Calculated properties

formula  symmetry  system  measured  theory  remark  theoretical bandgap energy [eV]
magnesium hexafluorostannate (MgSnF6)  P312  -  -  QSGW  -  11.59
Si2CGe  I-42d  (001) biaxial strain, ε = -2.25%  -  WC  -  0.55
CsOsF6  R-3m  -  -  HSE  -  3.71
Bi2S2Se  Immm  -  -  SCAN  -  0.80
VNi5  C2/m  -  -  optB86b-vdW  -  0.00
molybdenum monocarbide (MoC)  Cmcm  P = 4 GPa  MoC (phase not stated) at ambient pressure: band gap 0 eV (a metal, no gap)  r2SCAN+SOC  -  0.00
KAlF2Cl2  P4/mmm  -  -  r2SCAN+SOC  -  6.02
Ca10CuAg  I4/mmm  +2.4% biaxial strain in the (110) plane  -  SOGGA11  -  0.00
Pb3SnS4  Amm2  biaxially strained by +1.6% in the (001) plane, cell otherwise fixed  -  HSE  -  1.53
Ca3AuN  Pm-3m  uniaxial strain ε = -2.4% along [001]  -  HSE  -  0.00
BaPdSn  P63/mmc  same cell size and shape as BaCuSn  -  HSE  -  0.00
ordered WGe0.25Si1.75  P4mm  -  -  HSE  -  0.00
Ti4VCo  P4/mmm  -  -  HSEsol  -  0.00
Na2ZnGeSeS3  Cm  -  -  SCAN  -  1.50
CdAl4P4S  R3m  -  -  GGA-PBEsol  -  1.60
Lu2BiSbO8  C2  -  -  HISS  -  3.40
Ba2Zn3CdO6  C2  -  -  HISS+SOC  -  3.47
YInGa  P3m1  -  -  AM05  -  0.00
Y2O2ClBr  P4mm  -  -  HSE  doubtful: it relaxed to a cell whose proportions differ from the given one's by over 8%  6.15
TlPSSe2  Immm  -  -  HSE  -  2.14
ordered AlSe0.25S0.75  Cm  same cell size and shape as Ga4SeS3  -  rVV10  -  1.23
ZrCuSiAs-type LaZnAsO  P4/nmm  -  band gap 1.5 eV (tetragonal ZrCuSiAs-type, quoted from earlier work)  GGA-PBEsol  -  0.45
Cu2Ga2Se3S  C2  -  CuGaS0.5Se1.5 (alloy, I-42d): band gap 1.87 eV (experimental value quoted from Samanta)  HSE  -  1.55
CdZnSi2SbP3  P1  P = 2 GPa  -  HSE  -  1.57